compound; symmetry; system; functional; remark; result; experimental value
W₂SO₉; Cmmm; at p = 3 GPa; BLYP; -; DOS near EF (about ±0.4 eV) 0.237 states/eV per atom; -
Mo₃Ru₅; Pmm2; biaxial ε∥ = +1.5%, (001) plane; DFT-PBE; -; cell volume per atom 15 Å³/atom; -
Al₄As₃Sb; R3m; biaxial ε∥ = +2.4%, (10-10) plane; DFT (LDA); doubtful: the gap is so narrow that the bands may be inverted; electron effective mass m* 0.08 mₑ; -
LiSi₂; P-3m1; -; DFT-PBE; -; formation energy from the elements 0.1 eV per atom; -
Pb₂ZrTiO₆; P4/mmm; -; revPBE; doubtful; hole conductivity effective mass (directional harmonic mean) 1.701 mₑ; -
PbSnSeTe; R3m; -; revPBE; -; cell volume per atom 33 Å³/atom; -
SnO₂; C222₁; -; PET-OMAD-S (machine-learned potential); -; lowest ω_opt(Γ) (< 0 if imaginary) -88.27 1/cm; -
Li2GdIn; Fm-3m; -; SCAN; -; cell volume per atom 20 Å³/atom; -
Li3OCl; Pm-3m; +1.5% biaxial strain in the (111) plane; DFT-HSE06; -; calculated minimum direct band gap 6.401 eV; -
KLaTi₂O₆; Amm2; -; DFT-PBEsol; -; formation energy from the elements -3.2 eV per atom; -
CuAlCl₄; P2/m; ε_[100] = +2.4%, uniaxial; DFT-HSE06; -; calculated bandgap energy 3.6 eV; unstrained CuAlCl4 (P-42c): optical gap 4.3 eV (powder, diffuse reflectance edge)
SnTeO₄; Cmmm; -; DFT-PBEsol; without LO-TO splitting; ω_max(Γ) 651 1/cm; -